TiMoN<sub>2</sub> (P-6m2) by PET-OMAD-S (machine-learned potential) => average volume per atom 9.6 Å3/atom
SnGe<sub>3</sub>SSe<sub>2</sub>Te (Pmm2) by GGA-PBEsol => mass per unit volume 5.734 g cm⁻³, mean nearest-neighbour (NN) spacing 2.698 Å, a 3.988 Å, length of lattice vector b 5.737 Å, lattice constant c 8.279 Å, average distance from the Ge site to its 6 nearest neighbors 2.863 Å
Na2Ba2H3F3 (P-4m2), at 6 GPa by GGA-PBEsol => a 4.057 Å, lattice constant c 8.082 Å, mass per unit volume 4.753 g cm⁻³, mean nearest-neighbour (NN) spacing 2.166 Å, minimum first-shell distance around F 2.033 Å, largest F–ligand distance in the first coordination shell 2.080 Å
MoSSe (P6<sub>3</sub>mc) by GFN1-xTB (tight binding) (remark: doubtful: it relaxed to a cell whose proportions differ from the given one's by over 8%) => average volume per atom 18.9 Å3/atom
Co<sub>3</sub>Cu<sub>3</sub>Al<sub>2</sub> (R-3m) by GGA-PBE => mass per unit volume 7.332 g cm⁻³, mean nearest-neighbour (NN) spacing 2.453 Å, a 4.051 Å, lattice constant c 20.14 Å, average distance from the Co site to its 8 nearest neighbors 2.480 Å
Tl<sub>2</sub>NiZrTe<sub>4</sub> (I-42m) by GGA-PBEsol => average volume per atom 28.5 Å3/atom
titanium orthosilicate (Cmmm), lattice fixed to that of GeSiO<sub>4</sub> by HSE06 hybrid DFT => computed min. direct gap 2.784 eV
GeSi3 (Cm), -3% biaxial strain in the (001) plane, other dimensions held by GGA-PBEsol (remark: doubtful) => E(ε) − E(0) 28.15 meV/atom
MgZn2O3 (P-3m1), +1.5% biaxial strain in the (0001) plane by GGA-PBEsol => ε<sub>s</sub> 21.1
Pd2GeSi (P21/m) by GGA-PBE (remark: doubtful: it includes the strain energy of another functional's geometry) => E<sub>form</sub> -0.46 eV/atom
Sc3YIn2Ga3N9 (P31m), -2% uniaxial strain along [1-100] by PET-MAD-S 1.6 (machine-learned potential) => E(ε) − E(0) 3.190 meV/atom, applied uniaxial stress (σ > 0 for tension) -4.490 GPa
CoIn3 (P63/mmc) by GGA-PBEsol => average volume per atom 23.0 Å3/atom; vs measured: CoIn3 (P42/mnm): volume = 20.70 Å³/atom (diffraction)
CaSrZr2O6 (P4/mmm) by SevenNet-l3i5 (machine-learned potential) => average volume per atom 14.6 Å3/atom
WO3 (P4/nmm) by WC => average volume per atom 13.9 Å3/atom; vs measured: volume = 13.83 Å³/atom (diffraction)
magnesium metasilicate (Ibam) by MACE-MPA-0+D3(BJ) (machine-learned potential) => lowest optical-branch frequency at the BZ center (negative for an imaginary mode) -26.46 cm^-1
wurtzite Si<sub>0.5</sub>Ge<sub>0.5</sub> (P6<sub>3</sub>mc), -2.4% biaxial (0001) strain at constant perpendicular cell length by GGA-PBEsol => mean nearest-neighbour (NN) spacing 2.351 Å, minimum first-shell distance around Ge 2.351 Å, largest Ge–ligand distance in the first coordination shell 2.386 Å
Hf<sub>2</sub>TiNbN<sub>4</sub> (R3m), +1% equibiaxial strain in (0001) by PET-OMAD-S (machine-learned potential) => E(ε) − E(0) 2.226 meV/atom, mean in-plane stress (negative in compression) 3.286 GPa
Sr<sub>2</sub>HfZrO<sub>6</sub> (Pmna) by GGA-PBEsol => configurational energy (C2/m ordering taken as zero) 0.531 meV/atom
Pt3Cd (Pm-3m) by GGA-PBEsol => elastic stiffness coefficient c<sub>44</sub> 86.83 GPa, ν<sub>VRH</sub> 0.371, polycrystalline longitudinal elastic wave velocity v<sub>l</sub> 4.109 km s⁻¹, aggregate shear-wave velocity V<sub>S</sub> 1.860 km s⁻¹, Debye temperature (elastic) 249.0 K
corundum-type gallium oxide by GGA-PBEsol => average volume per atom 9.7 Å3/atom; vs measured: Ga2O3 (C2/m): volume = 10.44 Å³/atom (273 K, diffraction)
perovskite rubidium manganese fluoride (Pm-3m) by GGA-PBEsol (remark: doubtful) => directionally averaged hole effective mass (harmonic mean) 2.861 mₑ
KLiNb2Se4 (P-3m1), +3% uniaxial strain along [11-20] by GGA-PBE => computed bandgap 0.62 eV
HfZrSi<sub>2</sub>O<sub>8</sub> (Amm2), under 6 GPa pressure by PBE+D3(BJ) => directionally averaged hole effective mass (harmonic mean) 1.276 mₑ
GaAlSe<sub>3</sub> (Cm) by r2SCAN+D4 => computed bandgap 1.12 eV